TASK gives monoclinic Na4NiPtSe4 (Cm) a calculated bandgap energy of 1.01 eV.

DFT-PBEsol predicts that monoclinic La4GeAsSe2 (P2/m) has an electronic density of states near the Fermi level (within about 0.2 eV) of 0.300 states/eV per atom.

DFT-PBEsol predicts that cubic NaBaPbNbO6 (F-43m) has a conduction-band effective mass of 0.29 m_0.

LAK gives orthorhombic Co3Pt5 (Cmmm) (spin-unpolarized) (remark: doubtful: it includes the strain energy of another functional's geometry) an energy relative to the ferromagnetically initialized state of 1270 meV per Co atom.

SevenNet-0 (machine-learned potential) predicts that Mg3P2 (C2/m) (-2.4% biaxial strain in the (001) plane, other dimensions held) has a strain energy of 11.47 meV per atom and an average in-plane normal stress (+ tensile, − compressive) of -3.970 GPa.

DFT (LDA) gives tetragonal SrHfO3 (I4/mcm) (remark: doubtful) an orientationally averaged effective hole mass (harmonic average) of 2.422 m_0.

DFT (r2SCAN) gives Nb2Ta4Mo3 (P-3m1) a cell volume per atom of 17.1 Å^3/atom.

DFT (r2SCAN) gives cubic Ba2UPbO6 (Fm-3m) a cell volume per atom of 18.0 Å^3/atom.

WC gives rhombohedral Ca3SO6 (R-3) (remark: without LO-TO splitting) a maximum zone-center phonon frequency (no LO-TO splitting) of 774 cm-1.

When LiAlSe2 (Pna21) is measured, the band gap is 3.6 eV (powder, optical band gap). hybrid DFT (HSE06) gives tetragonal LiAlSe2 (I4/mcm) a calculated bandgap energy of 3.34 eV.

Experiment gives WC (P-6m2) a volume of 10.38 Å³/atom (diffraction). MS1 gives hexagonal WC (P-6m2) a cell volume per atom of 10.4 Å^3/atom.

Experiment gives LaSb (NaCl type, Fm-3m) a formation enthalpy of -70.8 kcal/mol, or -1.54 eV/atom. SCAN+rVV10 predicts that B2 LaSb has a ΔH_f of -1.12 eV/atom.

PET-OMat-S (machine-learned potential) gives Fe2Mn (C2/m) a ΔH_f of 0.04 eV/atom.

DFT-PBEsol predicts that Ta2Cr3Fe (R-3m) has a ΔH_f of -0.13 eV/atom.

PET-OMat-S+D3(BJ) (machine-learned potential) predicts that orthorhombic Cs4Au2PAs (Amm2) has a cell volume per atom of 35.1 Å^3/atom.

DFT-PBEsol gives monoclinic Cs3Tl2GaO6 (C2/m) ((010)-plane biaxial strain: +0.75%) a cell volume per atom of 16.9 Å^3/atom.

hybrid DFT (HSE06) predicts that orthorhombic Mg3InTe4 (Cmmm) has an electronic density of states near the Fermi level (within about 0.2 eV) of 0.154 states/eV per atom.

DFT-PBEsol predicts that Pb2CdBi2 (I4/mmm) has a mass density of 9.032 g/cm³, a mean nearest-neighbour distance of 3.293 Å, a lattice parameter along the a axis of 4.927 Å, a unit-cell parameter c of 14.31 Å and an average distance from the Pb site to its 4 nearest neighbors of 3.177 Å.

DFT (r2SCAN) predicts that KRhCl6 (R-3) has a ΔH_f of -0.92 eV/atom.

DFT (r2SCAN) gives rhombohedral Nb3Ru4In (R-3m) ((0001)-plane biaxial strain: +1.5%) an electronic density of states near the Fermi level (within about 0.2 eV) of 1.074 states/eV per atom, a strain energy of 8.030 meV per atom and an average in-plane normal stress (+ tensile, − compressive) of 5.119 GPa.

DFT (LDA) gives monoclinic CBr3F3Ge (C2/m) (P = 4 GPa) a calculated smallest direct gap of 3.098 eV.

hybrid DFT (HSE06) predicts that tetragonal RuPt3Al4 (P4/mmm) has a ΔH_f of -1.10 eV/atom.

DFT-PBEsol gives rhombohedral BeCd4S5 (R3m) a cell volume per atom of 22.7 Å^3/atom.

r2SCAN+rVV10 predicts that monoclinic C10H10Cl2N2Pd (C2/m) (remark: doubtful) has a conduction-band effective mass of 2.15 m_0.